{"formula": "half-Heusler niobium iron antimonide", "xc": "PBEsol", "theoretical minimum direct energy gap [eV]": 1.230}
{"formula": "tetragonal AgAl", "sg": "No. 123", "xc": "PET-OMAD-S (machine-learned potential)", "C44 [GPa]": 34.97, "polycrystalline Poisson's ratio ν (Hill average)": 0.351, "longitudinal wave velocity of the polycrystalline aggregate [km s⁻¹]": 4.522, "transverse acoustic velocity vT in polycrystalline form [km s⁻¹]": 2.166, "Debye temperature (elastic) [K]": 286.2}
{"formula": "tetragonal Co₂B (dicobalt boride)", "sg": "No. 140", "xc": "PBE", "net magnetization [μ_B/atom]": 0.77, "measured": "saturation moment per atom 0.5222 μB (single crystal, easy-axis spontaneous magnetization from Arrott-Belov plots)"}
{"formula": "HfZr2TiO8", "sg": "Amm2", "xc": "MACE-MPA-0 (machine-learned potential)", "average volume per atom [Å^3/atom]": 11.3}
{"formula": "orthorhombic WTa", "sg": "No. 65", "case": "-3% axial strain in the [100] direction", "xc": "PBEsol", "lowest ω_opt(Γ) (< 0 if imaginary) [cm-1]": 138.4}
{"formula": "trigonal ordered AlAs₀.₅Sb₀.₅", "sg": "No. 156", "case": "-2% equibiaxial strain in (0001)", "xc": "PBEsol", "average volume per atom [Å^3/atom]": 25.2}
{"formula": "Mg2SnHfO6", "sg": "R3", "xc": "PBE", "orientationally averaged effective hole mass (harmonic average) [mₑ]": 1.857}
{"formula": "monoclinic zirconium oxide", "case": "-0.8% equibiaxial strain in (100)", "xc": "PBE", "a [Å]": 5.223, "lattice constant b [Å]": 5.203, "c-axis length [Å]": 5.337, "ρ_calc [g/cm³]": 5.725, "⟨dNN⟩ [Å]": 2.090, "shortest Zr–X distance (X in the first shell) [Å]": 2.056, "measured": "ZrO2 (P21/c): a = 5.151, b = 5.212, c = 5.317 Å (high-resolution neutron powder diffraction, on the paper's own axes); unstrained ZrO2 (monoclinic, P21/c): density 5.89 g/cm³ (298 K)"}
{"formula": "trigonal InGaAsSb", "sg": "No. 156", "xc": "MACE-MPA-0 (machine-learned potential)", "formation energy [eV/atom]": -0.21}
{"formula": "tetragonal ordered W₀.₅Mo₀.₅O₃", "sg": "No. 99", "case": "at 3 GPa", "xc": "MACE-MPA-0 (machine-learned potential)", "average volume per atom [Å^3/atom]": 14.2}
{"formula": "Li2MnCoP2", "sg": "P-4m2", "xc": "r2SCAN+rVV10", "C33 [GPa]": 123.4, "C44 [GPa]": 37.72, "polycrystalline Poisson's ratio ν (Hill average)": 0.239, "longitudinal wave velocity of the polycrystalline aggregate [km s⁻¹]": 6.292, "transverse acoustic velocity vT in polycrystalline form [km s⁻¹]": 3.684, "Debye temperature (elastic) [K]": 515.3}
{"formula": "δ′-niobium mononitride", "sg": "No. 194", "case": "+2% equibiaxial strain in (0001)", "xc": "r2SCAN", "remark": "without LO-TO splitting", "ω_max(Γ) [cm-1]": 645}
{"formula": "Ru9Pt", "sg": "P-6m2", "xc": "PET-MAD-S 1.6 (machine-learned potential)", "C44 [GPa]": 117.8, "polycrystalline Poisson's ratio ν (Hill average)": 0.275, "longitudinal wave velocity of the polycrystalline aggregate [km s⁻¹]": 5.818, "transverse acoustic velocity vT in polycrystalline form [km s⁻¹]": 3.242, "Debye temperature (elastic) [K]": 449.1}
{"formula": "monoclinic Cr₄Rb₂O₇", "sg": "No. 8", "xc": "PBE+U", "a [Å]": 5.225, "lattice constant b [Å]": 9.441, "c-axis length [Å]": 6.995, "conventional unit-cell parameter β [degrees]": 91.80}
{"formula": "orthorhombic NbZrHf₂O₈", "sg": "No. 25", "case": "[001] axis strained by +2.4%, remaining dimensions unchanged", "xc": "PBEsol", "theoretical bandgap energy [eV]": 0.00}
{"formula": "cubic CaHfO₃ (calcium hafnium oxide)", "sg": "No. 221", "case": "with the lattice vectors of CaTiO₃", "xc": "HSEsol", "theoretical minimum direct energy gap [eV]": 5.519}
{"formula": "ScInN2", "sg": "P4/mmm", "xc": "r2SCAN", "C33 [GPa]": 317.0, "C44 [GPa]": 140.7}
{"formula": "trigonal In₃PAs₂", "sg": "No. 156", "xc": "PBEsol", "bulk elastic modulus [GPa]": 59}
{"formula": "monoclinic FeMnSrF₇", "sg": "No. 5", "xc": "PBE+U", "a [Å]": 11.09, "lattice constant b [Å]": 10.39, "c-axis length [Å]": 5.533, "conventional unit-cell parameter β [degrees]": 118.8}
{"formula": "AgBi2", "sg": "P21/c", "case": "on the lattice of AgSb2", "xc": "PBEsol", "density of states N(E) averaged over approximately EF ± 0.4 eV [states/eV per atom]": 0.433}
{"formula": "AuP", "case": "two-dimensional crystal", "xc": "HSEsol", "remark": "doubtful: this k-mesh is coarse for a metal", "E_vac − EF [eV]": 4.71}
{"formula": "orthorhombic Cu₃Mn", "sg": "No. 65", "xc": "PBEsol", "remark": "not the ground state", "density of states N(E) averaged over approximately EF ± 0.2 eV [states/eV per atom]": 0.469, "mean Fermi speed [10⁵ m/s]": 4.316, "near-EF spin polarization [%]": -29.93, "largest atomic spin magnetic moment [μB]": 3.172}
{"formula": "cubic ordered Sn₀.₂₅Si₀.₇₅C", "sg": "No. 215", "case": "+0.5% axial strain in the [111] direction", "xc": "MS2", "theoretical minimum direct energy gap [eV]": 1.965}
{"formula": "rock-salt ScN", "sg": "Fm-3m", "case": "-1.5% biaxial strain in the (001) plane", "xc": "PBEsol", "lowest ω_opt(Γ) (< 0 if imaginary) [cm-1]": 272.6}
{"formula": "NaLa4MnO8", "sg": "Cmmm", "xc": "r2SCAN", "net magnetization [μ_B/atom]": 0.00}
{"formula": "rhombohedral PbGeCl₄", "sg": "No. 166", "xc": "PBE", "remark": "doubtful", "orientationally averaged effective hole mass (harmonic average) [mₑ]": 1.782}
{"formula": "monoclinic ordered In₀.₇₅Al₀.₂₅N", "sg": "No. 6", "case": "+3% equibiaxial strain in (001)", "xc": "PBEsol+D3(BJ)", "remark": "doubtful: the gap is so narrow that the bands may be inverted", "CBM effective mass [mₑ]": 0.05}
{"formula": "monoclinic NbNi₄Li₃O₈", "sg": "No. 12", "case": "magnetic moments reversed on every other (010) plane", "xc": "PBE", "remark": "doubtful", "near-EF spin polarization [%]": 39.51}
{"formula": "cubic AgMg₂Li", "sg": "No. 225", "case": "+0.75% axial strain in the [111] direction", "xc": "r2SCAN", "average volume per atom [Å^3/atom]": 18.3}
{"formula": "hexagonal Ga₂Zn₃Ag₃", "sg": "No. 187", "xc": "MACE-MPA-0 (machine-learned potential)", "Voigt–Reuss–Hill shear modulus [GPa]": 18.04, "VRH Young's modulus [GPa]": 49.71, "C11 [GPa]": 84.60, "C12 [GPa]": 51.51, "C13 [GPa]": 61.06, "C33 [GPa]": 104.6}
{"formula": "ZrNbN2", "sg": "P4/mmm", "xc": "PBEsol", "density of states N(E) averaged over approximately EF ± 0.4 eV [states/eV per atom]": 0.407}
{"formula": "double perovskite ZrLa₂MgO₆", "case": "+0.75% axial strain in the [100] direction", "xc": "MACE-MPA-0 (machine-learned potential)", "elastic strain energy [meV atom⁻¹]": 0.447, "uniaxial stress (tension positive) [GPa]": 1.411}